CoO3Pt (Cmmm)
functional: r2SCAN
density: 9.421 g/cm³
mean distance to the nearest neighbour: 1.936 Å
lattice constant a: 6.863 Å
lattice constant b: 9.797 Å
lattice constant c: 3.167 Å
mean distance from the Co site to its 4 nearest neighbours: 1.967 Å

Pt3V (P6_3/mmc), AFM, alternating (0001) planes
functional: r2SCAN
magnetic moment: 0.00 μB per atom
experiment: Pt3V (Cu3Au type, Pm-3m): saturation moment per atom = 0.0253 μB (atomically ordered)

In2NbRu8Sc5 (P2/m)
functional: r2SCAN
elastic Debye temperature: 392.4 K

Au3In2Pd3 (Pmmm)
functional: r2SCAN
remark: doubtful: the k-mesh, or the interpolation on it, may be too coarse
density of states within about 0.2 eV of the Fermi level: 0.357 states/eV per atom

Ag3Au2 (P2/m)
functional: LDA
volume: 16.4 Å³ per atom

C18H10F2N2O4 (P-1), at 1 GPa
functional: LDA
volume: 8.9 Å³ per atom
experiment: C18H10F2N2O4 (P-1) at ambient pressure: volume = 10.92 Å³/atom (293 K, diffraction)

ordered W0.5Mo0.5 (Fd-3m)
functional: HSE06
Poisson's ratio (Hill average): 0.284
longitudinal speed of sound in a polycrystal: 5.901 km/s
transverse speed of sound in a polycrystal: 3.241 km/s
elastic Debye temperature: 430.2 K

Mg3S2Se (P6_3mc), under 2 GPa
functional: TM
calculated smallest direct gap: 3.294 eV

Ge2Mo2W (P4/mbm), cell parameters taken from Ti2WGe2
functional: r2SCAN
mean distance to the nearest neighbour: 2.572 Å
mean distance from the Mo site to its 6 nearest neighbours: 2.628 Å

Mg5MnPt6 (Immm)
functional: optB88-vdW
remark: not the ground state; doubtful: it includes the strain energy of another functional's geometry
formation energy: -0.84 eV per atom

Ba3SrFe2O9 (P-3m1)
functional: TM
magnetic moment: 0.00 μB per atom

HgGa4As4S (R3m)
functional: PET-OMat-S (machine-learned potential)
lowest optical phonon at the zone centre (negative if imaginary): 26.03 cm⁻¹

ordered Sn0.25Ge0.75Se (Pmmm)
functional: r2SCAN
reflectance at 589 nm: 67.42 %
refractive index at 589 nm: 5.385
extinction coefficient at 589 nm: 5.035
refractive index at 193 nm: 0.841
extinction coefficient at 193 nm: 1.369

reidite (O4SiZr), +1.5% equibiaxial strain in (110)
functional: CAM-B3LYP
calculated smallest direct gap: 9.427 eV

Al2B5GaN8 (P3m1)
functional: r2SCAN+D3(BJ)
formation energy: -0.45 eV per atom

CO2-III (Cmce), under 8 GPa
functional: HSE06+D3
electron effective mass: 1.09 electron masses

MoO6TaV2 (R3), +1.6% equibiaxial strain in (0001)
functional: PET-OMat-S (machine-learned potential)
remark: doubtful: it relaxed to a cell whose proportions differ from the given one's by over 8%
energy relative to the unstrained cell: 4.504 meV/atom
mean in-plane stress, positive in tension: 3.781 GPa

CHfInNb (P-3m1)
functional: OFR2
density of states within about 0.2 eV of the Fermi level: 0.292 states/eV per atom

Cd2FeHgTe4 (Pmm2)
functional: PBEsol
largest spin moment on one atom: 3.064 μB

InNb2 (I4/mmm)
functional: PBEsol
volume: 18.9 Å³ per atom

In2Ru (P4/mmm)
functional: PBEsol
volume: 20.7 Å³ per atom

Cd3HgS3Se (P4/mmm)
functional: PBEsol
volume: 20.6 Å³ per atom

Bi2Cr2Ra (I4/mmm), under 0.5 GPa
functional: r2SCAN
change in volume: -1.207 %

CaO6Pb2Ru (R-3), under uniaxial strain of +1.5% in the [1-100] direction
functional: r2SCAN+rVV10
calculated band gap: 0.00 eV

CoGaGeSc2 (C2/m), under uniaxial strain of -4.5% in the [100] direction
functional: r2SCAN
lattice constant a: 9.366 Å
lattice constant b: 4.043 Å
lattice constant c: 9.750 Å
density: 5.777 g/cm³
mean distance to the nearest neighbour: 2.487 Å
shortest distance from Co to its first shell of neighbours: 2.358 Å

In8As3Sb5 (C222)
functional: PBEsol
volume: 25.0 Å³ per atom

NiO (R-3m), under uniaxial strain of -0.75% in the [1-100] direction
functional: PBEsol
magnetic moment: 0.00 μB per atom

Al2Cl2SSe (Pm), uniaxial [010] strain of +2.4%, laterally clamped
functional: r2SCAN+D4
calculated smallest direct gap: 4.009 eV

CO3Pb (Pmmn), under 2 GPa
functional: LDA
electron effective mass: 1.30 electron masses

AlOZr3 (Cmcm), +1% equibiaxial strain in (001)
functional: r2SCAN
calculated band gap: 0.00 eV

vacancy-ordered double perovskite Br6Cs2Hf, cell parameters taken from Cs2PoBr6
functional: PBEsol
remark: without LO-TO splitting
highest zone-center phonon: 197 cm⁻¹

In7GaP2As6 (Pmm2), -1% biaxial strain in the (001) plane
functional: r2SCAN
volume: 26.8 Å³ per atom